DFT results

monoclinic CrFe4 (C2/m) | MEAM (force field) (remark: without LO-TO splitting) | ω_max(Γ) 273 cm-1
TlI, ultrathin sheet | PBE | theoretical smallest valence-to-conduction band gap at the same k-point 2.723 eV
Mo2Cu (P-3m1) | EAM (force field) | softest optical mode frequency at q = 0 (negative if unstable) 24.32 cm-1
AgInAsCl (I212121) | PBEsol (remark: doubtful: the gap is so narrow that the bands may be crossed or inverted) | theoretical band gap 0.12 eV
orthorhombic Pb5Ge2Si5 (Pmm2) | PBE | formation enthalpy 0.34 eV/atom
cubic BAs (F-43m) | PW91 | cell volume per atom 14.0 Å³ per atom [measured: volume = 13.63 Å³/atom (diffraction)]
K3ClI2 (P-3m1), +2.4% biaxial strain in the (11-20) plane | r²SCAN | static dielectric constant ε_0 5.5
monoclinic Ga3Al5N3As5 (Cm) | PBEsol | a 23.38 angstrom | length of lattice vector b 3.811 angstrom | unit-cell edge length c 6.635 angstrom | theoretical density 4.277 g/cm³ | mean nearest-neighbour distance 2.145 angstrom | β angle of the conventional unit cell 92.03 degrees
cubic Li2O (Pn-3m) | HSE06 | theoretical band gap 4.14 eV [measured: Li2O (Fm-3m): band gap = 8.0 eV (single crystal)]
tetragonal BaCaNb2O6 (P4/mmm), +5.4% shear strain between [001] and [110] | PBEsol | DOS within ~0.2 eV of E_F 0.238 states/eV per atom | strain energy 6.769 meV/atom | stress in shear 3.091 GPa
monoclinic KTlH4N2 (Pm) | PET-OMat-S (machine-learned potential) | formation enthalpy -0.23 eV/atom
trigonal SiGe (P3m1) | LDA | formation enthalpy 0.02 eV/atom